hybrid DFT (HSE06) predicts that B2 Ba1 Na2 O6 Sr1 [Cm] ((100)-plane biaxial strain: +2%) has a calculated lowest direct bandgap of 5.290 eV, an E<sub>strain</sub> of 4.075 meV atom⁻¹ and an average in-plane stress (tensile positive) of 2.535 GPa.

rVV10 predicts that C14H14N4O6 [P-1] has a calculated lowest direct bandgap of 1.854 eV.

rVV10 gives C<sub>6</sub>H<sub>2</sub>F<sub>4</sub> [P2<sub>1</sub>/c] (pressurized to 4 GPa) a calculated lowest direct bandgap of 3.966 eV.

TPSSh predicts that AlGa3N4 [Amm2] (on the lattice of AlIn3N4) has a calculated lowest direct bandgap of 1.536 eV. When AlGa3N4 (alloy, P63mc) is measured, the band gap is 3.95 eV (film, 106 nm, 300 K, spectroscopic ellipsometry).

rVV10 gives CH<sub>3</sub>GeNO [Pnma] (pressurized to 2 GPa) a calculated lowest direct bandgap of 4.645 eV.

DFT (r2SCAN) predicts that RbCuF6 [R-3m] (on the lattice of RbAgF6) has a calculated lowest direct bandgap of 0.926 eV.

SG4 gives 3R-WS<sub>2</sub> (+1.5% [1-100] uniaxial strain) a calculated lowest direct bandgap of 1.827 eV. As measured, unstrained WS2 (3R, R3m) has a smallest direct gap of 2.06 eV (77 K, A exciton transition energy, exciton binding not added).

PBE0@PBE gives magnesium molybdenum nitride (MgMoN<sub>2</sub>) [P6<sub>3</sub>/mmc] ((0001)-plane biaxial strain: -1.5%) a calculated lowest direct bandgap of 3.122 eV.

DSH gives ordered SrSe<sub>0.25</sub>Te<sub>0.75</sub> [Cmmm] (-1.2% [100] uniaxial strain) a calculated lowest direct bandgap of 2.939 eV.

N12-SX gives cesium silver iodide (Cs<sub>3</sub>Ag<sub>2</sub>I) [P4/mmm] a calculated lowest direct bandgap of 1.341 eV.

DFT-PBEsol predicts that ordered Ga0.25In0.25Al0.5N [C2/m, No. 12] ([001] axis strained uniaxially by +0.75%) has a calculated lowest direct bandgap of 2.126 eV.

DFT (LDA) predicts that ordered Si<sub>0.5</sub>Sn<sub>0.5</sub> [P3m1] has a calculated lowest direct bandgap of 0.236 eV.

mBEEF predicts that Li1 O8 P3 [C2/m] has a calculated lowest direct bandgap of 5.837 eV.

hybrid DFT (HSE06) gives K2MgBr2Cl2 [I4/mmm] a calculated lowest direct bandgap of 5.675 eV and a harmonic average of the effective mass of holes over crystal directions of 1.802 mₑ.

vdW-DF gives As3 Fe2 Pt2 Sb1 Zr4 [C2] ((100)-plane biaxial strain: -1.5%) a calculated lowest direct bandgap of 1.249 eV.

DD-RSH-CAM gives C1 O2 [Pa-3] a calculated lowest direct bandgap of 12.59 eV.